Simulation summary

| formula | symmetry | case | measured | method | remark | result |
|---|---|---|---|---|---|---|
| LiGaS2 | P-3m1 | - | LiGaS2 (Pna21): volume = 20.01 Å³/atom (diffraction) | PET-OMAD-S (machine-learned potential) | - | volume 16.2 Å³/atom |
| CuNi | No. 187 | Fe at the Ni position (FeNi) (site 3 of 3), 20% Fe substitution | - | DFT-PBEsol | - | lattice constant a 2.474 Å; lattice constant c 20.59 Å; mean distance from the doped site to its 12 nearest neighbours 2.508 Å |
| Re4Y2Si2BC | No. 12 | - | - | RPBE | - | volume 16.2 Å³/atom |
| Cu2NiPt | No. 25 | (110) slab, thickness t = 4.2 Å | - | DFT-PBE | - | density of states within about 0.2 eV of the Fermi level 1.363 states/eV per atom |
| rock-salt scandium monosulfide | - | - | a = 5.192 Å (Guinier powder X-ray diffraction) | DFT-r2SCAN | - | lattice constant a 5.218 Å |
| spinel MgY2S4 | - | - | - | DFT-PBEsol | - | energy of formation -1.94 eV/atom |
| TaBiSe4 | No. 8 | 2D slab, 2 monolayers | - | PBE+D3(BJ) | - | cleavage energy 0.44 J/m2 |
| Ti3LaSi4 | No. 6 | neutral Si-site vacancy (VSi) (site 3 of 4), pure-element reservoirs, 32-atom supercell | - | DFT-r2SCAN | doubtful: it includes the strain energy of another functional's geometry | defect formation energy 2.77 eV |
| MnP-type palladium monosilicide | - | (010) slab, thickness t = 5.2 Å | - | DFT-PBEsol | - | density of states within about 0.2 eV of the Fermi level 0.397 states/eV per atom |
| HgCs2Te2 | No. 55 | - | - | DFT-PBEsol | - | energy of formation -0.76 eV/atom |
| NiFeB2 | No. 11 | (010) slab, thickness t = 7.5 Å | - | DFT-PBE | doubtful | electron affinity 5.01 eV |
| Si2CGe | No. 156 | B at the C position (BC) (site 1 of 2), 1-in-8 replacement | - | DFT-PBEsol | - | density of states within about 0.4 eV of the Fermi level 0.150 states/eV per atom |
| lead monoxide | - | 2D slab | - | DFT-PBEsol | - | ionization energy 4.59 eV |
| WNbS4 | - | P at the S position (PS) (next to 1 Nb and 2 W) in a sheet, 4.17% P substitution | - | DFT-PBE | doubtful | work function 5.81 eV |
| double perovskite ReSr2LiO6 | No. 87 | - | - | SevenNet-l3i5 (machine-learned potential) | - | volume 12.7 Å³/atom |
| PtPdTe2 | No. 11 | - | - | rev-vdW-DF2 | - | energy of formation -0.21 eV/atom |
| yttrium monobromide | No. 164 | 2D slab, layer count 1 | - | r2SCAN+D3(BJ) | - | energy of formation -1.45 eV/atom |
| VTiHf2O8 | No. 35 | - | - | MS2 | doubtful | density of states within about 0.4 eV of the Fermi level 0.054 states/eV per atom; spin polarisation near the Fermi level 99.42 % |
| MoSeTe | No. 8 | - | - | PBE+D3(BJ) | - | volume 22.0 Å³/atom |
| InGaP2 | P3m1 | (11-20) surface, 6.1 Å film | - | DFT-PBE | - | surface energy 0.57 J/m2 |
| In4AsP2Sb | No. 121 | - | - | DFT-r2SCAN | doubtful: it includes the strain energy of another functional's geometry | energy of mixing from In4P3Sb and In4As3Sb in the I-42m structure 7.090 meV/atom |
| open-framework silicon (Si24) | - | neutral vacancy (VSi) (site 2 of 3), 60 atoms per supercell | - | DFT-PBEsol | - | mean outward shift of the defect site's first shell of neighbours -0.360 Å; largest shift of a host atom 0.506 Å |
| Bi3SbTe6 | No. 8 | 2D slab, 3 monolayers | - | PBE+D3(BJ) | - | cleavage energy 0.44 J/m2 |
| GeBi2Te4 | No. 160 | 2D slab, 2 monolayers | - | DFT-PBE | doubtful | work function 5.30 eV |
| B2 AgSc | No. 221 | (110) slab, thickness t = 7.3 Å | - | DFT-PBE | - | mean distance to the nearest neighbour 2.902 Å; distance between the film's outermost nuclei 4.795 Å; shortest distance between two atoms 2.855 Å |
| SrBaOI2 | No. 46 | - | - | DFT-PBE | - | volume 35.4 Å³/atom |
| Ag3CsCl4 | No. 221 | - | - | DFT-PBEsol | - | energy of formation -0.55 eV/atom |
| Ti3Mo3Ga4 | Amm2 | Si substituting for Ga (site 3 of 3), 25% Si | - | DFT-PBEsol | - | density of states within about 0.4 eV of the Fermi level 0.461 states/eV per atom |
| NbTiBa2O6 | No. 123 | Mg at the Ti position (MgTi), 1-in-4 replacement | - | PET-OMAD-S (machine-learned potential) | - | substitution energy 0.79 eV |
| boron arsenide | No. 194 | 2D slab, layer count 1 | - | rev-vdW-DF2 | - | electron affinity 4.28 eV |
| Al2GaIn2As5 | No. 160 | - | - | DFT-PBEsol | - | bulk modulus 64 GPa |
| Sn4AuPt3La2 | No. 38 | - | - | PET-OMat-S (machine-learned potential) | - | volume 23.8 Å³/atom |